First-principles data

We ran HSE03 on intermetallic IrNi5(10-10) surface (P-62m) (15.0 Å thick) and found that its density of states within about 0.2 eV of the Fermi energy is 0.254 states/eV per atom, its near-EF spin polarization is -14.20 % and its maximum spin magnetic moment on a single atom is 1.238 μ_B.
When intermetallic Sc2ZrAl5(100) surface (I4/mmm) (10.2 Å thick) is calculated with mBEEF, the density of states within about 0.2 eV of the Fermi energy is 0.471 states/eV per atom.
When an ultrathin sheet of vanadium cadmium iodide VCdI4 (C2/m) (1 monolayer) is calculated with r²SCAN+D3(BJ), the cleavage energy is 0.21 J/m^2.
We ran r²SCAN on a neutral V_O center in Ba3NiN2O (P4/mmm) (28-atom cell, μi = μi(pure element)) and found that its ΔEf is 5.86 eV.
When a neutral V_Pd center in intermetallic SrCa8Pd6 (R-3) (simulation box of 30 atoms) is calculated with GGA-PBEsol, the density of states within about 0.4 eV of the Fermi energy is 0.483 states/eV per atom.
When intermetallic Ta2NbRu2Cu(110) surface (P4mm) (6.4 Å thick) is calculated with HSE12s, the calculated VBM–CBM gap is 0.00 eV.
When the yttrium gold germanide YAuGe (Cmcm) is calculated with r²SCAN, the volume per atom is 21.3 Å³ per atom. In the lab, YAuGe (P63mc) shows a volume of 20.52 Å³/atom (diffraction).
When KAgF6 (R-3m) is calculated with GGA-PBEsol (remark: without LO-TO splitting), the highest Γ-point phonon frequency is 619 cm⁻¹.
We ran GGA-PBEsol on Cd2GeSe4 (I-42m) and found that its volume per atom is 27.6 Å³ per atom.
When a (001)-cut slab of sodium antimony disulfide (NaSbS2) (≈11-Å-thick layer) is calculated with HSE, the calculated min. direct gap is 0.892 eV.
We ran HSE on RbNaLiAsCl6 (R3) and found that its formation energy referenced to the R-3 phases of RbLi2AsCl6 and RbNa2AsCl6 is 4.800 meV atom⁻¹.
We ran PET-OMat-S (machine-learned potential) on the (010) surface plane of iron diantimonide (FeSb2) (Pnnm) (6.4 Å thick) and found that its surface energy γ is 0.88 J/m^2.